Computed values

| Crystal | Space group | System | Theory | Remark | Result | expt. |
|---|---|---|---|---|---|---|
| chalcopyrite cadmium germanium diarsenide | - | -2.4% biaxial strain in the (100) plane | r²SCAN | - | computed direct gap E_g,dir 0.152 eV | unstrained CdGeAs2 (I-42d): band gap 0.53 eV |
| orthorhombic Al5As4Sb | Imm2 | +3.6% biaxial strain in the (001) plane | PBEsol | - | computed direct gap E_g,dir 0.941 eV | - |
| wurtzite InSb | P63mc | +2.4% uniaxial strain along [0001] | HSE12s | - | computed direct gap E_g,dir 0.240 eV | unstrained InSb (cubic, F-43m): band gap 0.18 eV (300 K) |
| zinc-blende beryllium telluride | - | -1.2% uniaxial strain along [110] | HSE06 | - | computed direct gap E_g,dir 4.318 eV; harmonic average of the effective mass of holes over crystal directions 0.283 m0; energy relative to the unstrained structure 1.139 meV/atom; tension-positive uniaxial stress -1.375 GPa | unstrained BeTe (zinc blende, F-43m): smallest direct gap 4.1 eV (300 K, optical reflection) |
| cubic AgBiSr2 | Fm-3m | - | HSE12s | doubtful: the gap is so narrow that the bands may be crossed or inverted | computed direct gap E_g,dir 0.054 eV | - |
| orthorhombic Ga5N6Sc | Pmm2 | - | PBEsol | - | computed direct gap E_g,dir 1.969 eV | - |
| orthorhombic Cd2O5Sr3 | Immm | - | SCAN+rVV10 | - | computed direct gap E_g,dir 0.686 eV | - |
| CuAu-type copper indium disulfide | - | +0.5% uniaxial strain along [110] | r²SCAN | - | computed direct gap E_g,dir 0.337 eV | unstrained CuInS2 (tetragonal, I-42d): band gap 1.5 eV (direct) |
| monoclinic BiSeI (bismuth selenide iodide) | P21/m | -1% biaxial strain in the (100) plane | HSE06+D3(BJ) | - | computed direct gap E_g,dir 2.137 eV | BiSeI (Pnma): smallest direct gap 1.39 eV (film, room-temperature photoluminescence peak) |
| CdGaSbS | R3m | - | r2SCANh | - | computed direct gap E_g,dir 0.983 eV | - |
| tetragonal In2SSe2 | I41md | at 2 GPa | HSE06 | - | computed direct gap E_g,dir 2.412 eV; median energy of optical excitations 6.471 eV | - |
| wolframite-type indium orthovanadate | P2/c | - | r2SCAN0 | - | computed direct gap E_g,dir 4.051 eV | - |
| monoclinic BCl5GeH3NSi | P21/m | at 2 GPa | HSE06+D3 | - | computed direct gap E_g,dir 6.359 eV | - |
| NbFeSb | P63mc | - | HSE06 | - | computed direct gap E_g,dir 0.566 eV | - |
| trigonal S6SnTi2 | P-3m1 | - | HSE06 | - | computed direct gap E_g,dir 1.322 eV | - |
| Ba2Sr2Se3Te | Pmmm | -1% biaxial strain in the (001) plane | PBEsol | - | computed direct gap E_g,dir 1.559 eV | - |